Simulation summary

We ran HSE06+D3 on Sn$_{2}$HfS$_{4}$Se$_{2}$ in No. 8 and found that its average nearest-neighbor distance at the 6-coordinate Hf site is 2.576 Å.
When C5N4 in R3c is calculated with LDA, the calculated lowest direct band-gap energy E$_{dir}$ is 5.941 eV.
We ran r2SCAN on barium hafnium sulfide (Ba$_{3}$Hf$_{2}$S$_{7}$) in No. 139 and found that its calculated bandgap energy is 1.06 eV.
We ran PBEsol0 on C$_{16}$H$_{11}$ClO in No. 1 and found that its calculated bandgap energy is 3.84 eV.
We ran r2SCAN on Ga$_{2}$NiIr$_{2}$Zr$_{3}$Mg in No. 38 and found that its volume per atom is 17.1 Å^3/atom.
We ran rev-vdW-DF2 on WSTe in No. 186 and found that its polycrystalline shear modulus in the Voigt-Reuss-Hill approximation is 41.20 GPa, its modulus of elasticity (Hill average) is 98.21 GPa, its elastic stiffness c11 is 185.5 GPa, its elastic stiffness c12 is 35.13 GPa and its elastic stiffness c13 is 12.96 GPa.
We ran r2SCAN on intermetallic IrCu$_{3}$Al$_{3}$ in No. 160 and found that its DOS near E$_{F}$ (about ±0.2 eV) is 0.334 states/eV per atom.
When Ca$_{2}$N$_{2}$Cl in No. 15 is calculated with r2SCAN, the volume per atom is 17.0 Å^3/atom.
We ran MACE-MPA-0 (machine-learned potential) on intermetallic Ti$_{6}$IrCo in No. 139 (shear strain of +4.5% between the [110] and [001] directions) and found that its elastic strain energy is 7.320 meV per atom and its τ is 3.354 GPa.
We ran r2SCAN on InS (indium monosulfide) in No. 58 and found that its volume per atom is 24.8 Å^3/atom. Measurements on InS (Pnnm) find a volume of 23.29 Å³/atom (diffraction).
We ran LDA on C8H28F6N2O4V2 in P-1 (at 1 GPa) and found that its maximum site-projected spin moment is 0.960 Bohr magnetons.
When intermetallic Ta$_{3}$W$_{2}$Nb$_{3}$ in No. 44 is calculated with r2SCAN, the DOS near E$_{F}$ (about ±0.2 eV) is 1.038 states/eV per atom.